Calculated properties

- orthorhombic PbCsBr3: DFT-r2SCAN isotropic shear modulus 7.09 GPa, isotropic Young's modulus 18.9 GPa, isotropic Poisson's ratio 0.334, elastic tensor component C11 29.5 GPa, elastic tensor component C12 11.9 GPa, elastic tensor component C13 18.0 GPa; vs measured: Young's modulus 15.8 GPa
- layered CoLiO2: PBE0 elastic tensor component C33 252 GPa, elastic tensor component C44 63.3 GPa, elastic tensor component C66 157 GPa
- Fe2SrAs2 [I4/mmm]: r2SCAN+D4 E_form -0.64 eV per atom
- Sn2LiAs2 [R-3m]: optB86b-vdW atomic volume 23.5 Å^3/atom
- tetragonal PtS: revPBE+D3 computed electronic band gap 0.53 eV; vs measured: band gap 0.64 eV (thermal gap)
- C15 Ir2Gd: HSEsol lattice parameter along the a axis 7.493 Å; vs measured: a = 7.55 Å (diffraction)
- Hg3Tl2Te4 [C2/c], structure relaxed with r2SCAN+rVV10: HSE06 with spin-orbit coupling computed electronic band gap 1.12 eV; vs measured: optical gap 0.9 eV (at an unstated temperature)
- cubic Sc2O3 [Ia-3], on the r2SCAN structure: PBEsol-1/2 computed smallest direct gap 6.13 eV; vs measured: band gap 6.0 eV (cubic)
- YFe3 [R-3m]: vdW-DF3-opt2 E_form -0.09 eV per atom
- antifluorite Na2S [Fm-3m]: DFT-PBEsol E_form -1.07 eV per atom; vs measured: formation enthalpy -365 kJ/mol (298 K, thermochemical tables)
- Pb2KCl5 [P2_1/c]: PBE0 (remark: it relaxed far from the starting structure; without LO-TO splitting) highest Γ-point phonon frequency 214 cm-1
- rock-salt BaO, structure from r2SCAN relaxation: G₀W₀@r2SCAN, plus r2SCAN's shift by spin-orbit coupling computed smallest direct gap 3.81 eV; vs measured: smallest direct gap 3.98 eV (NaCl type, single crystal, 2 K, direct gap at X point)
- AlTi3C2 [P6_3/mmc]: PBE0 isotropic shear modulus 151 GPa, isotropic Young's modulus 353 GPa, isotropic Poisson's ratio 0.172, elastic tensor component C11 413 GPa, elastic tensor component C12 80.9 GPa, elastic tensor component C13 73.9 GPa; vs measured: shear modulus 124 GPa (295 K, pulse-echo ultrasound), Young's modulus 297.5 GPa (295 K, pulse-echo ultrasound), Poisson's ratio 0.2 (295 K, pulse-echo ultrasound)
- B2 IrLu: LAK spin contribution to the Ir magnetic moment 0.47 Bohr magnetons
- ZnBaF4 [Cmc2_1]: MS2 atomic volume 14.8 Å^3/atom; vs measured: volume 14.72 Å³/atom (113 K, diffraction)
- YAg [Pm-3m]: revTPSS E_form -0.31 eV per atom; vs measured: formation enthalpy -53.6 kJ/mol, or -0.278 eV/atom